Within DFT-PBEsol, monoclinic Ag2B2TeS2Se (C2) (remark: without LO-TO splitting) is found to have a highest phonon wavenumber at q = 0 (without LO–TO splitting) of 670 cm-1.

Within DFT-PBEsol, tetragonal Ti3Mn2Fe (P4/mmm) (-1.5% biaxial strain in the (001) plane) (remark: without LO-TO splitting) is found to have a highest phonon wavenumber at q = 0 (without LO–TO splitting) of 332 cm-1.

Within PET-OMAD-S+D3(BJ) (machine-learned potential), trigonal Mg2Al2Te4Se (P-3m1) (-0.5% uniaxial strain along [1-100]) (remark: without LO-TO splitting) is found to have a highest phonon wavenumber at q = 0 (without LO–TO splitting) of 418 cm-1.

Within DFT-PBEsol, tetragonal Ag2CdSe4 (I41/a) (at 8 GPa) (remark: without LO-TO splitting) is found to have a highest phonon wavenumber at q = 0 (without LO–TO splitting) of 244 cm-1.

Within DFT-r2SCAN, rhombohedral InGa3P2As2 (R3m) (+3.38% shear strain between [0001] and [1-100]) (remark: without LO-TO splitting) is found to have a highest phonon wavenumber at q = 0 (without LO–TO splitting) of 365 cm-1.

Within PET-OMAD-S (machine-learned potential), La3GeS2 (P-3m1) (remark: without LO-TO splitting) is found to have a highest phonon wavenumber at q = 0 (without LO–TO splitting) of 225 cm-1.

Within HISS, cubic AlZn3 (Pm-3m) (on the lattice of AlPd3) (remark: without LO-TO splitting) is found to have a highest phonon wavenumber at q = 0 (without LO–TO splitting) of 262 cm-1.

cubic AgBC4N4 (P-43m) (+2.25% uniaxial strain along [111]) was studied in DFT-PBEsol (remark: without LO-TO splitting), where its highest phonon wavenumber at q = 0 (without LO–TO splitting) equals 2269 cm-1.

hexagonal Re2MoS4Se2 (P-6m2) was studied in HSE06+D3(BJ) (remark: doubtful; without LO-TO splitting), where its highest phonon wavenumber at q = 0 (without LO–TO splitting) equals 405 cm-1.

Within DFT-r2SCAN, MgIn2ZrN4 (I-42m) (remark: without LO-TO splitting) is found to have a highest phonon wavenumber at q = 0 (without LO–TO splitting) of 690 cm-1.

In experiments on N2 (Pa-3) at ambient pressure, the highest zone-centre phonon is 2328 cm⁻¹ (Raman). N (C2221) (at 2 GPa) was studied in rVV10 (remark: without LO-TO splitting), where its highest phonon wavenumber at q = 0 (without LO–TO splitting) equals 2322 cm-1.

cubic Rh6Al2B (Fm-3m) was studied in DFT-PBEsol (remark: without LO-TO splitting), where its highest phonon wavenumber at q = 0 (without LO–TO splitting) equals 696 cm-1.

Within PET-OMat-S (machine-learned potential), rhombohedral Mg2Zn3S3Te2 (R3m) (remark: without LO-TO splitting) is found to have a highest phonon wavenumber at q = 0 (without LO–TO splitting) of 348 cm-1.

Within HSE06+D3, monoclinic HgPtCl6 (C2/m) (-3% uniaxial strain along [001]) (remark: without LO-TO splitting) is found to have a highest phonon wavenumber at q = 0 (without LO–TO splitting) of 350 cm-1.

tetragonal ScAlN2 (I41/amd) (-1.5% biaxial strain in the (110) plane) was studied in DFT-r2SCAN (remark: without LO-TO splitting), where its highest phonon wavenumber at q = 0 (without LO–TO splitting) equals 696 cm-1.

Within r²SCAN+D3(BJ), trigonal Be6S5O (P31m) (-0.8% biaxial strain in the (0001) plane) (remark: without LO-TO splitting) is found to have a highest phonon wavenumber at q = 0 (without LO–TO splitting) of 695 cm-1.